First-principles data

Formula  Symmetry  System  Functional  Calculated direct band gap [eV]  measured
Cd2HfO4  C2/m  -  LDA  1.913  -
YIn4N5  I-4m2  -  r2SCAN+rVV10  0.501  -
Al2SnTe  I-42d, #122  -  DSH  1.770  -
CuPS3  P42/mnm, #136  at 2 GPa  PBEsol  1.204  CuPS3 (P42/mnm) at ambient pressure: band gap = 2.2 eV (298 K, UV-vis diffuse reflectance)